1. trigonal Li2SrSe2 (P-3m1), point defect V_Sr[0], 30-atom host supercell: vdW-DF2 (remark: doubtful: the moment doesn't fit the electron count, so bands are partly filled on this k-mesh) calculated widest gap near the Fermi level 3.067 eV, calculated gap between filled and empty levels 0.000 eV
2. monoclinic K2SrCd2O4 (C2/m), point defect O_i[0], 27-atom host supercell: HSE calculated widest gap near the Fermi level 2.480 eV, calculated gap between filled and empty levels 2.480 eV
3. K2MgH4Cr2O10 (P-1), Se substituting for O (site 2 of 5), 1 in 20: PBEsol+U calculated widest gap near the Fermi level 2.012 eV, calculated gap between filled and empty levels 2.012 eV
4. monoclinic In3GaAl2P6 (Cm), point defect Cu_i[0], 36-atom host supercell: vdW-DF3-opt2 calculated widest gap near the Fermi level 0.820 eV, calculated gap between filled and empty levels 0.000 eV
5. tetragonal indium(III) phosphate (InPO4) (I4_1/amd), point defect Pb_In, substituted fraction x = 1/8: Hartree-Fock (remark: doubtful) calculated widest gap near the Fermi level 8.348 eV [lab value: undoped InPO4 (orthorhombic, Cmcm): band gap = 4.5 eV]
6. trigonal CdHg3Zn4S8 (P3m1), point defect V_Zn[0] (site 4 of 4), 48-atom host supercell: r2SCAN0 (remark: doubtful: the run may have ended in a false, metastable or unconverged electronic or spin state) calculated widest gap near the Fermi level 1.270 eV, net spin moment of the cell 0.000 μB, largest spin moment on one atom 0.073 μB
7. SiS2 (C2), Ge substituting for Si (site 1 of 2), 1 in 16: HSE calculated widest gap near the Fermi level 3.381 eV, calculated gap between filled and empty levels 3.381 eV
8. orthorhombic MgGeN2 (Pna21), Ni substituting for Ge, 1 in 8: HSE (remark: doubtful: the run may have ended in a false, metastable or unconverged electronic or spin state) calculated widest gap near the Fermi level 1.228 eV, calculated gap between filled and empty levels 1.133 eV, net spin moment of the cell 2 μB, largest spin moment on one atom 1.495 μB [lab value: MgGeN2 (Pna21): band gap = 4.28 eV (film, optical transmittance)]
9. CaSnN2 (R-3m), neutral Sn vacancy, 28-atom cell: PBEsol+SOC calculated widest gap near the Fermi level 1.333 eV, calculated gap between filled and empty levels 0.000 eV [lab value: undoped CaSnN2 (R-3m): band gap = 2.3 eV (UV-vis diffuse reflectance)]
10. orthorhombic Ga3B2As5 (Imm2): HSE calculated widest gap near the Fermi level 1.252 eV, calculated gap between filled and empty levels 1.252 eV
11. trigonal Ga23GeSe12S12 (P31m): rVV10 (remark: doubtful) calculated widest gap near the Fermi level 0.208 eV
12. HgCN2 (P21/c): HSE calculated widest gap near the Fermi level 2.989 eV, calculated gap between filled and empty levels 2.989 eV
13. tetragonal SnGeSi (I-4m2), point defect C_Ge, with 10% carbon: r²SCAN calculated widest gap near the Fermi level 0.309 eV, calculated gap between filled and empty levels 0.309 eV
14. triclinic bismuth tantalate (BiTaO4) (P-1), point defect Mo_Bi (site 2 of 2), substituted fraction x = 1/4: HSE (remark: doubtful) calculated widest gap near the Fermi level 2.218 eV [lab value: undoped BiTaO4 (P-1): band gap = 3.06 eV (powder, UV-vis diffuse reflectance)]
15. monoclinic Rb2Ag2GeS4 (C2/c), point defect As_S (site 2 of 2), substituted fraction x = 1/16: HSE calculated widest gap near the Fermi level 1.293 eV, calculated gap between filled and empty levels 1.272 eV, net spin moment of the cell 1 μB, largest spin moment on one atom 0.335 μB
16. layered hexagonal MgMoN2, point defect Mn_Mg, with 12.5% manganese: r2SCAN-L calculated widest gap near the Fermi level 0.724 eV, calculated gap between filled and empty levels 0.724 eV